Simulation summary

At the HSEsol level, Mo5Ge3 (space group I4/mcm) (-0.75% uniaxial strain along [110]) shows a calculated band gap of 0.00 eV. When unstrained Mo5Ge3 (I4/mcm) is measured, the band gap is 0 eV (metallic, no gap).
According to HSE03, Al3In2N5 (space group Immm, #71) (fixed Sc3In2N5 cell) has a calculated band gap of 1.53 eV.
According to OFR2, TiV2N (space group P4/nmm) has a calculated band gap of 0.00 eV.
At the r2SCAN+D3(BJ) level, C16H10HgN4S4 (space group C2) shows a calculated band gap of 2.43 eV.
At the HSE06 level, TaVO5 (space group P-1) shows a calculated band gap of 3.06 eV.
At the HSE06 level, As2CaIn2 (space group P6_3/mmc, #194) shows a calculated band gap of 0.50 eV.
According to vdW-DF3-opt2, Sn2Y (space group Cmcm, #63) has a calculated band gap of 0.00 eV.
According to WC, rock-salt cadmium oxide (under biaxial strain of -0.8% in the (001) plane) has a calculated band gap of 0.00 eV. In the lab, unstrained CdO (Fm-3m) shows a band gap of 0.84 eV (100 K, thermoreflectance).
At the r2SCAN level, B2 GaRu (under biaxial strain of +0.75% in the (001) plane) shows a calculated band gap of 0.00 eV.
According to DD-PBE0, Cd4SSe3 (space group Pmm2, #25) has a calculated band gap of 1.63 eV.
According to r2SCAN-L, SbIr7 (space group Fm-3m) has a calculated band gap of 0.00 eV.
According to GW (G0W0@HSE06), Bi3O2S3 (space group I4/mmm, #139) has a calculated band gap of 0.96 eV.
According to DD-r2SCANH+SOC, CCl4 (space group I-42m) has a calculated band gap of 8.72 eV.
At the HSE06 level, Cs3GaO6Tl2 (space group C2/m, #12) shows a calculated band gap of 2.40 eV.
At the mBJ level, Pb3SnHf2O9 (space group P4/mmm) (at 1.5 GPa) shows a calculated band gap of 3.66 eV.
At the DD-r2SCANH level, CuMgRbS2 (space group Cmme, #67) shows a calculated band gap of 4.13 eV.
At the vdW-DF2 level, C4Br2F6Te (space group C2/c) (at 4.5 GPa) shows a calculated band gap of 2.35 eV.
According to HSE06, Ge3O4 (space group Pbam) (+1.12% shear strain between [100] and [010]) has a calculated band gap of 2.27 eV.
At the HISS level, Ag2MgSSnTe3 (space group Cc, #9) shows a calculated band gap of 1.23 eV.
According to r2SCAN, AgF6NaZn2 (space group P4/mmm, #123) has a calculated band gap of 2.61 eV.
At the PBEsol level, niobium carbide (space group P-6m2, #187) shows a calculated band gap of 0.00 eV. Measurements on NbC (NaCl type, Fm-3m) find a band gap of 0 eV (a metal, no gap).
At the HSE06 level, SnTiSSe3 (space group Pm) shows a calculated band gap of 0.00 eV.
According to optB86b-vdW, C8H6As2O2Te4 (space group P-1) (at 1.5 GPa) has a calculated band gap of 0.00 eV.
At the DD-RSH-CAM level, C14H16Cl2N2O6 (space group P-1) shows a calculated band gap of 4.30 eV.
At the PBEsol level, Au2Co3Mn2NNi (space group Fmm2, #42) (under biaxial strain of -0.75% in the (001) plane) shows a calculated band gap of 0.00 eV.
At the HSE06+D3 level, Pt5S8Se2 (space group P-3m1, #164) (at p = 1.5 GPa) shows a calculated band gap of 0.60 eV.
According to vdW-DF3-opt1, nickel disulfide (space group P-3m1, #164) has a calculated band gap of 0.00 eV. In experiments on NiS2 (pyrite, Pa-3), the band gap is 0.3 eV.
At the PBEsol level, CoNi8Pt2 (space group C2/m, #12) (under biaxial strain of -1% in the (010) plane) shows a calculated band gap of 0.00 eV.
At the r2SCAN level, W3MoS8 (space group Imm2) (-2% biaxial strain in the (010) plane) shows a calculated band gap of 1.15 eV. When Mo0.25W0.75S2 (alloy, P63/mmc) is measured, the optical gap is 1.9 eV (1 layer, reflectance contrast at room temperature).
At the HSE06+D3(BJ) level, Hf2ReS3Se3 (space group Cm) (-0.5% biaxial strain in the (001) plane) shows a calculated band gap of 0.00 eV.
At the HSE06 level, K2ScTlCl6 (space group R3) shows a calculated band gap of 4.87 eV.
At the HSE06 level, AlCo3IrTi3 (space group C222_1, #20) shows a calculated band gap of 0.00 eV.